DFT results

| compound | symmetry | expt. | theory | result |
|---|---|---|---|---|
| Ba₃Ho₂P₄S₁₆ | Pbcn, orthorhombic | a = 19.088, b = 10.248, c = 12.565 Å (293 K, diffraction, on the paper's own axes) | revPBE+D3 | lattice constant a 18.828 Å; lattice constant b 10.126 Å; lattice constant c 12.447 Å |
| rock-salt TaC | Fm-3m | a = 4.445 Å (X-ray diffraction) | SCAN | lattice constant a 4.443 Å |